Simulation summary

NiSi(001) slab in No. 59, 9.4 Å thick film; DFT (PBEsol); E_vac − EF: 4.57 eV; vs experiment: NiSi (Pnma): work function = 4.82 eV
2H-ZnS, Cr-on-Zn substitution, x_Cr = 25%; optB88-vdW; total spin moment per cell: 4 μB; largest on-site spin moment: 3.836 μB
La2Sc2Sb2P(100) slab in No. 139, 9.6 Å thick film; r²SCAN+SOC; computed energy gap: 0.00 eV
Mg3La4Y in No. 123, Ba-on-La substitution (13-fold site), substitution level 1/16; SevenNet-0 (machine-learned potential); substitution energy E_sub: 0.47 eV
YClBr2 in No. 12, Se-on-Br substitution, substitution level 1/16; r²SCAN+D3(BJ); substitution energy E_sub: 2.62 eV
BaPbIn4O8 in No. 10; DFT-LDA; computed energy gap: 0.15 eV
BaAg2Ge2, (100) film, about 9 Å thick, with Cd for the outermost Ag; DFT-LDA; E_vac − EF: 3.50 eV
HfPt2S6 in No. 148; r²SCAN+D3(BJ); lattice constant a: 6.061 Å; lattice parameter c: 17.28 Å
rock-salt SnTe in Fm-3m, Nb substituting for Sn, 1 in 16; r2SCAN meta-GGA; total spin moment per cell: 3 μB; largest on-site spin moment: 2.273 μB
LaY3Si4 in Amm2; HISS+SOC; computed energy gap: 0.00 eV
Ag2CuTaTe4 in No. 111; MS1; hole effective mass (harmonic mean over directions): 0.516 m0
D011 NiAl3, As-on-Al substitution (3-fold site), substitution level 1/24; HSE06 hybrid DFT; electronic DOS in a window of about ±0.4 eV centered on the Fermi energy: 0.229 states/eV per atom
NiCu2Ru6 in Immm; PET-OMat-S (machine-learned potential); GH: 115.1 GPa; Young's modulus E in the Hill approximation: 296.3 GPa; highest phonon frequency at q = 0 for the cell used in the calculation: 242.6 1/cm; energy relative to the composition-weighted average of NiCu8 and NiRu8 in their I4/mmm forms: 55.02 meV atom⁻¹; VRH Poisson's ratio: 0.288; longitudinal acoustic velocity (polycrystalline average): 5.880 km s⁻¹
BaCu in No. 166, neutral Cu vacancy, cell size N_atoms = 28; WC (remark: doubtful: the average over energy may be far from the value at the Fermi level itself, and can even change the other way); electronic DOS in a window of about ±0.4 eV centered on the Fermi energy: 0.667 states/eV per atom
TiPd3(100) slab in No. 139, 3.9 Å thick film; r2SCAN meta-GGA; avg. NN distance rNN: 2.565 Å; extent of the slab's atomic coordinates along the surface normal: 2.323 Å; shortest interatomic distance d_min: 2.531 Å
Sc2HfIn(110) slab in No. 123, 9.2 Å thick film; HSE06 hybrid DFT; E_vac − EF: 3.71 eV
Rb4HfTe4 in No. 121, S-on-Te substitution, substitution level 1/16; r²SCAN+rVV10; computed width of the largest electronic gap close to EF: 2.677 eV; computed HOMO-LUMO gap: 2.677 eV
BaZnCr2O8 in No. 148, neutral Zn vacancy, cell size N_atoms = 48; r2SCAN meta-GGA; mean radial shift ⟨Δr⟩ of the defect's first neighbours (negative if inward): 0.143 Å; maximum host-atom displacement: 0.154 Å
ordered Sb2SSe0.5Te1.5 in No. 8, nanosheet, 2 ML; HSE06+D3(BJ) (remark: doubtful); conduction band minimum below the vacuum level: 5.81 eV
monoclinic NaSbS2(001) slab, 5.7 Å thick film; DFT-LDA; computed smallest valence-to-conduction band gap at the same k-point: 1.114 eV; vs experiment: NaSbS2 (alloy, Fm-3m): smallest direct gap = 2.0 eV (film, optical absorption)
Sr2Au3Ag in No. 8, neutral Sr vacancy (site 2 of 2), cell size N_atoms = 24; DFT (PBEsol); electronic DOS in a window of about ±0.4 eV centered on the Fermi energy: 0.303 states/eV per atom
CsHgBrI2(100) slab in No. 11, 7.8 Å thick film; DFT-LDA; conduction band minimum below the vacuum level: 3.55 eV
CdHgZnS3 in No. 4, Sn-on-Hg substitution, substitution level 1/6; SG4 (remark: doubtful: it includes the strain energy of another functional's geometry); substitution energy E_sub: 0.28 eV
Pt7Cu in No. 225, Hf-on-Cu substitution, substitution level 1/4; r²SCAN+SOC (remark: doubtful); electronic DOS in a window of about ±0.4 eV centered on the Fermi energy: 1.007 states/eV per atom
Nb3W2Mo(110) slab in No. 99, 6.8 Å thick film; HSE06 hybrid DFT; computed energy gap: 0.00 eV
Mn2HfWO8 in Cmmm; HSE06 hybrid DFT (remark: not the ground state); lattice constant a: 6.496 Å; unit-cell parameter b: 7.108 Å; lattice parameter c: 5.990 Å; density: 7.207 g/cc; avg. NN distance rNN: 1.922 Å; shortest interatomic distance d_min: 1.885 Å
Cs2GeSe4 in P-1, neutral Se vacancy (site 1 of 3), 28-atom cell, from the pure elements; r2SCAN meta-GGA; formation enthalpy: 1.43 eV
AmOCl in P4/nmm, neutral O vacancy, 24-atom cell; DFT (PBEsol); total spin moment per cell: 50 μB; largest on-site spin moment: 5.430 μB
Ca3FeN3(001) slab in No. 63, 5.0 Å thick film; MS1; electronic DOS in a window of about ±0.2 eV centered on the Fermi energy: 0.160 states/eV per atom; spin polarization near EF: 100 %; largest on-site spin moment: 1.961 μB
TiAl3 in No. 69; DFT-LDA; volume: 15.1 A^3/atom
BaCaZn in No. 129; PET-OMat-S (machine-learned potential); volume: 36.5 A^3/atom
Mg3Pd4Al2(0001) slab in No. 164, 8.4 Å thick film; rev-vdW-DF2; computed energy gap: 0.00 eV